DFT results

rev-vdW-DF2 gives GeSbTe [C2/m, No. 12] a calculated VBM–CBM gap of 0.0 eV.
r²SCAN+rVV10 gives Li2HfAs2 [P-3m1, No. 164] a majority-minus-minority spin polarisation of the current of 0.00 %, a vF (rms) of 3.64 10⁵ m/s, a lowest plasma frequency ωp along any direction of 0.47 eV, a ρλ figure of merit of 224.0 10⁻¹⁶ Ω m², a ρλ figure of merit along the optimum axis of 172.6 10⁻¹⁶ Ω m² and a highest ρλ among the transport axes of 553.9 10⁻¹⁶ Ω m².
HSE06 predicts that CrTaO4 (chromium tantalate) [I41md, No. 109] has a calculated minimum direct band gap of 4.04 eV and a calculated Eg (with SOC) of 4.00 eV. When CrTaO4 (alloy, P42/mnm) is measured, the band gap is 2.82 eV (UV-vis diffuse reflectance).
r²SCAN gives Sc3ZrN3 [C2/m] a mean atomic volume of 13 A^3/atom.
r²SCAN predicts that the (211) surface of La2ZrS5 [Pnma] has a γ_surf of 0.7 J/m².
r²SCAN+rVV10 gives Sm4O4Se3 [Amm2] a mean atomic volume of 19 A^3/atom. Measurements on it find a volume of 19.02 Å³/atom (293 K, diffraction).
r²SCAN+DMFT at 600 K with a fixed double counting, paramagnetic, from the conductivity under 0.5 eV predicts that Mn3Co4Ge [Im-3m, No. 229] (double counting: fixed, bands: r2scan, kelvin: 600, wavelength: 5000) has a plasma energy ħω_p from σ1(ω) below 0.5 eV in dynamical mean-field theory of 3.77 eV.
HSE06+D3 gives HfGeTe4 [Cmc21, No. 36] a mean atomic volume of 27 A^3/atom. In the lab, it shows a volume of 29.03 Å³/atom (290 K, diffraction).
r²SCAN+U, with HSE06's ε∞ predicts that triclinic cobalt metavanadate has a highest zone-centre vibrational frequency including the LO shift of 1024 cm-1 and a highest principal index of refraction of 2.35.
HSE06, with r²SCAN's spin-orbit correction predicts that ordered Ba1.5Sr1.5BiN [P63/mmc, No. 194] has a calculated bandgap of the photodiode absorber of 1.05 eV.
r²SCAN gives Ta3Si2 [P4/mbm] an E_f of -0.6 eV/atom.
r²SCAN gives the Tl6Si2O7(12-30) surface [P-3, No. 147] a γ_surf of 0.2 J/m².
r²SCAN gives Sc8As4S3 [R-3m, No. 166] a G-modulus of 58 GPa and a modulus of elasticity in tension of 143 GPa.
r²SCAN predicts that MgMn2As2 [P-3m1, No. 164] (remark: without scattering by spins) has a κph,a (300 K, r2SCAN BTE) of 2.34 W m-1 K-1, a κL along b at 300 K (r2SCAN, phonon BTE) of 2.34 W m-1 K-1, a lattice thermal conductivity κL in the c direction at 300 K from the phonon BTE with the r2SCAN functional of 1.94 W m-1 K-1, an isotropic average of the lattice thermal conductivity tensor at 300 K without isotopic disorder (phonon Boltzmann equation, r2SCAN meta-GGA) of 2.21 W m-1 K-1 and a phonon thermal conductivity κph in the direction where it is highest, from the Boltzmann equation with r2SCAN at 300 K of 2.34 W m-1 K-1.
r²SCAN predicts that CaDy3Mn4Si4 [P4mm, No. 99] has a G-modulus of 57 GPa and a modulus of elasticity in tension of 138 GPa.
PBEsol with the coupling to phonons gives CuS2 (copper disulfide) [Pa-3, No. 205] a γ of 5.19 mJ/(mol K²).